tetragonal NbHfC2 [P4/mmm, tetragonal], 1:1 superlattice / r2SCAN meta-GGA / cell volume per atom: 11.8 Å³/atom
wurtzite MgSe, (0001) biaxial strain, ε = +2% / PET-OMat-S+D3(BJ) (machine-learned potential) / cell volume per atom: 26.3 Å³/atom
antifluorite Li2Se [Fm-3m, cubic], -2% [111] uniaxial strain / DFT (PBEsol) / elastic strain energy: 1.499 meV atom⁻¹ / uniaxial stress (+ tensile, − compressive): -1.390 GPa
graphite (C) [P6_3/mmc, hexagonal], P = 2 GPa / GFN1-xTB (tight binding) / cell volume per atom: 8.1 Å³/atom [lab value: C (P63/mmc) at ambient pressure: volume = 8.82 Å³/atom (diffraction)]
wurtzite MgTe [P6_3mc, hexagonal] / PET-OMAD-S (machine-learned potential) / mean phonon thermal conductivity κph at a temperature of 300 K: 8.530 W/mK / κ_lat ⊥ c at room temperature: 8.008 W/mK / c-axis component of the lattice thermal conductivity tensor at room temperature: 9.575 W/mK / direction-averaged lattice contribution to the thermal conductivity at room temperature with every element isotopically pure: 8.808 W/mK
NaCl-type ScSb, (110) biaxial strain, ε = +1% / r2SCAN meta-GGA / ρ(300 K): 17.6 μΩ cm
Heusler Pd2LiGe / SCAN / D(E) averaged from about 0.2 eV below to about 0.2 eV above EF: 0.425 states/eV per atom / ⟨vF⟩: 7.603 10⁵ m/s
rhombohedral NaNCO [R3m, rhombohedral], (0001) biaxial strain, ε = -1.2% / DFT-LDA / elastic strain energy: 0.565 meV atom⁻¹ / half-trace of the in-plane stress tensor (compression negative): -0.598 GPa
antiperovskite AuK3O, (001) biaxial strain, ε = -1% / PBEsol+D3 / cell volume per atom: 26.6 Å³/atom [lab value: unstrained AuK3O (Pm-3m): volume = 28.78 Å³/atom (diffraction)]
cubic AgLa [Pm-3m, cubic] / rSCAN / cell volume per atom: 27.8 Å³/atom [lab value: volume = 26.58 Å³/atom (diffraction)]
Ca2NCl [R-3m], on the lattice of Sr2NCl / vdW-DF2 / wavenumber of the lowest-lying optical phonon at the Brillouin zone centre (negative if imaginary): 56.04 1/cm
wurtzite AlSb [P63mc] / DFT (PBE) / computed band gap: 0.95 eV [lab value: AlSb (zincblende, F-43m): band gap = 1.6 eV (0 K)]